First-principles data

| crystal | symmetry | system | method | remark | result | lab value |
|---|---|---|---|---|---|---|
| NaInHfF6 | P312 | - | GGA-PBEsol | - | energy of formation -3.07 eV/atom | - |
| ordered In₀.₂₅Ga₀.₂₅Al₀.₅P | R3m, no. 160 | - | GGA-PBEsol | - | lattice constant a 3.933 Å; lattice constant c 38.59 Å; density 3.491 g/cm³; mean distance to the nearest neighbour 2.379 Å | - |
| ScTaN₂O | Pmc2₁, no. 26 | - | GGA-PBEsol | without LO-TO splitting | top optical phonon 919 cm-1 | - |
| FeMn₃B₂ | Fmm2, no. 42 | (001) plane strained biaxially by -1% | PET-OMat-S (machine-learned potential) | - | volume 8.7 Å³/atom | - |
| ordered Sc₀.₂Ga₀.₄Al₀.₄N | R3m, no. 160 | (0001) plane strained biaxially by +1% | GGA-PBEsol | - | computed band gap 2.48 eV | - |
| ordered Ga₀.₂₅Al₀.₇₅As₀.₂₅Sb₀.₇₅ | R3m, no. 160 | - | M06-HF | - | computed band gap 4.75 eV | - |
| Ca3AgIn2 | P4/mmm | - | r2SCAN meta-GGA | - | volume 27.3 Å³/atom | - |
| ordered In₀.₄Ga₀.₆As | I4̄m2, no. 119 | - | GGA-PBEsol | - | energy of formation -0.25 eV/atom | - |
| PbNb2O6 | C2/m | - | PET-MAD-S 1.6 (machine-learned potential) | without LO-TO splitting | top optical phonon 788 cm-1 | - |
| B19 TiPd | Pmma | - | HISS | without LO-TO splitting | top optical phonon 256 cm-1 | - |
| TiNi3In2 | P4/mmm | - | r2SCAN meta-GGA | - | resistivity from phonons at 300 K (in the basal plane) 17.44 μΩ cm; resistivity from phonons at 300 K (along c) 60.55 μΩ cm; electron-phonon coupling constant λ 0.309; electrons' mean free path at 300 K 8.272 nm | - |
| NaCl-type tin selenide | - | under uniaxial strain of -4.5% in the [111] direction | HSE06 hybrid DFT | - | volume 26.6 Å³/atom | unstrained SnSe (Fm-3m): volume 27.27 Å³/atom (diffraction) |
| HfTiGaC | P-3m1 | - | GGA-PBEsol | - | volume 14.7 Å³/atom | - |
| ordered AlP₀.₈As₀.₂ | I4̄m2, no. 119 | under uniaxial strain of -1.2% in the [100] direction | GFN1-xTB (tight binding) | - | energy relative to the unstrained cell 0.961 meV/atom; uniaxial stress, positive in tension -1.211 GPa | - |
| PtAu₂Zn | P4mm, no. 99 | at the lattice parameters of NiAu₂Zn | HSE06 hybrid DFT | - | density of states within about 0.2 eV of the Fermi level 0.199 states/eV per atom; mean Fermi velocity 12.16 10⁵ m/s | - |
| Hf2C | Fd-3m | - | r2SCAN meta-GGA | - | density of states within about 0.4 eV of the Fermi level 0.366 states/eV per atom; shear modulus (Hill average) 81.89 GPa; Young's modulus (Hill average) 209.1 GPa; elastic constant C11 215.6 GPa; elastic constant C12 126.6 GPa; elastic constant C44 123.1 GPa | - |